crystal	space group	method	atomic volume [Å³/atom]	experimental value
Hg7InS6Cl5	P-1	HSE06 hybrid DFT	27.4	volume 25.02 Å³/atom (293 K, diffraction)
Th3N4	R-3m	HSEsol	16.5	volume 16.96 Å³/atom (diffraction)